ZnCu3Y2 (space group R-3m); r²SCAN+SOC; formation energy -0.22 eV/atom
SrPbO2 (space group Pmmn), on the lattice of SrSnO2; DD-r²SCANH; theoretical smallest direct gap 2.845 eV
rocksalt YN (space group Fm-3m), -1.5% uniaxial deformation along [001]; optB88-vdW (remark: without LO-TO splitting); highest zone-center phonon frequency 253 cm-1
BaMgO2 (space group P4/nmm); DFT-PBEsol; static dielectric constant 22.0
Rh3Y2Si (space group R-3m); DFT-PBEsol; lowest optical phonon at the zone centre (negative if imaginary) 79.65 cm⁻¹; resistivity from phonons at 300 K (in the basal plane) 36.56 μΩ cm; resistivity from phonons at 300 K (along c) 14.51 μΩ cm; electron-phonon coupling constant λ 0.444; electrons' mean free path at 300 K 6.181 nm
Si3CSn2 (space group Imm2), -1.5% biaxial strain in the (100) plane; DFT (r2SCAN) (remark: without LO-TO splitting); highest zone-center phonon frequency 542 cm-1
TlLi3I4 (space group Cmmm); LDA (VWN); theoretical band gap 2.50 eV
ZrTiS3Se (space group Cm); rVV10; formation energy -1.47 eV/atom
ferroelectric NaNO2; DFT-PBEsol; theoretical smallest direct gap 2.575 eV; vs expt.: optical gap = 3.14 eV (single crystal, 298 K, approximate, optical absorption edge)
Rb2SeCl4IBr (space group I4mm); r²SCAN+D3(BJ)-ATM; theoretical smallest direct gap 2.292 eV
Pb2PtCaO6 (space group Cmmm), +3% uniaxial deformation along [100]; MACE-MPA-0 (machine-learned potential); energy relative to the unstrained cell 5.805 meV/atom; uniaxial stress, positive in tension 4.204 GPa
2H-WSe2; rVV10; volume 21.4 Å³/atom; vs expt.: volume = 20.15 Å³/atom (diffraction)
C15 Pd2Sr; WC; density of states within about 0.2 eV of the Fermi level 0.487 states/eV per atom
AlZr2Mg (space group P4/mmm); DFT-PBEsol; bulk modulus 82 GPa
Mo2CuB2 (space group Immm); MACE-MPA-0 (machine-learned potential); bulk modulus 300 GPa
hcp Ca; DFT-PBEsol; bulk modulus 18 GPa; vs expt.: Ca (Fm-3m): bulk modulus = 17.4 GPa (isothermal, piston-cylinder compression)
W5Mo (space group C2/m); HSEsol; density of states within about 0.2 eV of the Fermi level 0.337 states/eV per atom
CrRbF6 (space group R-3); r²SCAN+rVV10; largest spin moment on one atom 0.906 μB
KNaHgF6 (space group P312); DFT (r2SCAN) (remark: doubtful: differences from other cells or methods may come from unequal k-meshes, smearings or other settings); lowest optical phonon at the zone centre (negative if imaginary) 45.55 cm⁻¹
ZrS2 (space group Fd-3m); DFT (LDA) (remark: doubtful: the gap is so narrow that the bands may be crossed or inverted); theoretical band gap 0.12 eV; vs expt.: ZrS2 (1T, P-3m1): band gap = 1.68 eV
GaCd2NaS4 (space group I-42m); DFT (r2SCAN); static dielectric constant 8.2
In2Ni3Ge (space group P6/mmm), -1.6% (11-20) biaxial strain; PET-MAD-S 1.6 (machine-learned potential); volume 15.8 Å³/atom
ordered GeS0.5Te0.5 (space group Cm), +0.5% (100) biaxial strain; DFT (LDA); energy relative to the unstrained cell 0.380 meV/atom; mean in-plane stress, positive in tension 0.551 GPa
HfFe5 (space group F-43m), +3.6% uniaxial strain along [110]; OFR2; net magnetic moment 1.87 μB/atom
Ni2SrAs2 (space group I4/mmm), +1.5% (100) biaxial strain; optB88-vdW; lowest optical phonon at the zone centre (negative if imaginary) -79.11 cm⁻¹
SrMg2As2 (space group C2/m); DFT (r2SCAN); volume 25.0 Å³/atom
AgPtMg2 (space group Pmmm); DFT (r2SCAN); density of states within about 0.2 eV of the Fermi level 0.277 states/eV per atom; mean Fermi velocity 9.853 10⁵ m/s; shear modulus (Hill average) 27.56 GPa; Young's modulus (Hill average) 75.23 GPa; Poisson's ratio (Hill average) 0.365; longitudinal speed of sound in a polycrystal 3.851 km/s
TiSnGe2O8 (space group Imm2); DFT (r2SCAN); hole mass (harmonic mean over directions) 1.505 m_e
ScNaCs2H6 (space group Fm-3m); DFT-PBEsol; theoretical band gap 2.57 eV
Ga3Cu2Sc (space group P6/mmm); hybrid DFT (HSE06); formation energy -0.32 eV/atom
Hg2Zn3Se4Te (space group R3m), -0.5% biaxial strain in the (0001) plane; DFT-PBEsol (remark: without LO-TO splitting); highest zone-center phonon frequency 226 cm-1
Zn4CdS2Te3 (space group R3m), +0.8% (10-10) biaxial strain; hybrid DFT (HSE06); theoretical band gap 1.26 eV